compound	symmetry	system	experiment	functional	remark	result
triclinic C₂H₇N₃S₂	P1̄, no. 2	under 2 GPa	-	rVV10	doubtful: the cell isn't fully relaxed	reciprocal of the direction-averaged inverse hole effective mass 3.176 m₀
orthorhombic SnPbGe₂	Pmc2₁, no. 26	-	-	BEEF-vdW	-	density of states within about 0.4 eV of the Fermi energy 0.135 states/eV per atom
MnZrF6	R-3	-	-	PBEsol+U	doubtful: it relaxed to a cell whose proportions differ from the given one's by over 8%	V/N 14.6 Å³ per atom
rhombohedral Ge₅Si₈C	R3m, no. 160	-	-	DFT (LDA)	-	heat of formation 0.20 eV per atom
rhombohedral CuGaSeTe	R3m, no. 160	-	-	DFT-PBEsol	doubtful	average vF 4.037 10⁵ m/s
tetragonal U₂N₂Te	I4/mmm, no. 139	[100], [001] shear strain component = +1.8%	-	PET-OMat-S (machine-learned potential)	-	total energy per atom referenced to zero strain 0.597 meV per atom; shear stress 0.524 GPa
monoclinic Ga₂As₂Se₃Te₃	P2/m, no. 10	-1% [010] uniaxial strain	-	DFT-HSE06	-	density of states within about 0.2 eV of the Fermi energy 0.312 states/eV per atom
tetragonal LiInGeSe₄	I4̄, no. 82	-	-	PET-OMat-S (machine-learned potential)	-	Voigt–Reuss–Hill shear modulus 13.29 GPa; polycrystalline Young's modulus (Hill) 32.88 GPa; C11 32.58 GPa; C12 11.22 GPa; C13 17.11 GPa; C33 31.87 GPa
cubic ZrFeCo₄	F4̄3m, no. 216	-	-	DFT-PBEsol	-	V/N 12.2 Å³ per atom
tetragonal TiMoCN	P4/mmm, no. 123	in the TiZrCN lattice	-	WC	-	density of states within about 0.2 eV of the Fermi energy 0.627 states/eV per atom; average vF 5.213 10⁵ m/s
tetragonal HfMn₂Ni₉	I4/mmm, no. 139	ordered I4/mmm structure with 56% unlike-atom pairs	-	r2SCAN+rVV10	doubtful: it includes the strain energy of another functional's geometry	heat of formation -0.27 eV per atom
orthorhombic GaAl₄AsSb₄	Imm2, no. 44	under 4 GPa	-	DFT-HSE06	-	calculated Eg (direct) 1.437 eV
tetragonal Ba₂ScTaO₆	P4/mmm, no. 123	-1.5% axial strain along [001] at fixed cross-section	unstrained Ba2ScTaO6 (Fm-3m): band gap 4.66 eV (powder, diffuse reflectance)	DFT (LDA)	-	calculated Eg (direct) 1.039 eV
tetragonal SrLi₄Ge₃	P4/mmm, no. 123	in the SrMg₄Ge₃ lattice	-	DFT (LDA)	-	density of states within about 0.2 eV of the Fermi energy 0.500 states/eV per atom
cubic Cr₃Ni	Pm3̄n, no. 223	-	-	PET-OMat-S (machine-learned potential)	-	K0 215 GPa
hexagonal Mo₃GaC₂	P6₃/mmc, no. 194	-	-	DFT-PBEsol	-	V/N 12.2 Å³ per atom
orthorhombic IrRh₂Co₂Pt₃	Fmmm, no. 69	in the IrRh₂Co₂Ni₃ lattice	-	SOGGA	-	magnetic moment 0.52 μB/atom
Co3Pd2Ge3	P3m1	-	-	MACE-MPA-0 (machine-learned potential)	-	C44 36.39 GPa; Hill-averaged Poisson ratio 0.377; polycrystalline longitudinal elastic wave velocity vl 4.289 km s⁻¹; S-wave velocity of the polycrystalline material 1.903 km s⁻¹; Debye temperature ΘD from the average sound velocity 267.3 K
monoclinic KFeSe₂	C2/c, no. 15	(001) in-plane biaxial strain of +1.5%	-	AM05	-	magnetic moment 0.00 μB/atom
tetragonal tungsten trioxide	P4̄2₁m, no. 113	under biaxial strain of +1.5% in the (110) plane, other dimensions fixed	-	DFT-PBEsol	-	total energy per atom referenced to zero strain 6.595 meV per atom; average in-plane stress (tensile positive) 5.173 GPa
trigonal Ca₂Au₂AsSb	P3m1, no. 156	-	-	DFT-r2SCAN	doubtful: it includes the strain energy of another functional's geometry	heat of formation -0.92 eV per atom
orthorhombic Cd₄AsSe₂I	Ama2, no. 40	-	-	MACE-MPA-0+D3(BJ) (machine-learned potential)	-	K0 39 GPa
tetragonal BaMg₂Au₃	P4/mmm, no. 123	-	-	DFT-r2SCAN	doubtful	density of states within about 0.2 eV of the Fermi energy 0.404 states/eV per atom
monoclinic V₂W₅	C2/m, no. 12	-	-	DFT-PBEsol	-	density of states within about 0.2 eV of the Fermi energy 0.441 states/eV per atom